Computed values

At the DFT-PBE level, CsCl-type ruthenium monosilicide [Pm-3m, #221] (remark: without LO-TO splitting) shows a highest phonon wavenumber at q = 0 (without LO–TO splitting) of 224 cm^-1. According to DFT-PBEsol, WMo2 [P-3m1] (-1.5% uniaxial strain along [0001]) (remark: without LO-TO splitting) has a highest phonon wavenumber at q = 0 (without LO–TO splitting) of 242 cm^-1. As measured, unstrained Rb2SiF6 (Fm-3m) has a highest zone-centre phonon of 732 cm⁻¹ (powder, infrared absorption in Nujol mull). According to DFT-PBE, cubic rubidium hexafluorosilicate (-0.5% uniaxial strain along [001]) (remark: without LO-TO splitting) has a highest phonon wavenumber at q = 0 (without LO–TO splitting) of 687 cm^-1. At the MACE-MPA-0+D3(BJ) (machine-learned potential) level, trigonal Ge1 Se6 Sn2 [P-31m, #162] (remark: without LO-TO splitting) shows a highest phonon wavenumber at q = 0 (without LO–TO splitting) of 209 cm^-1.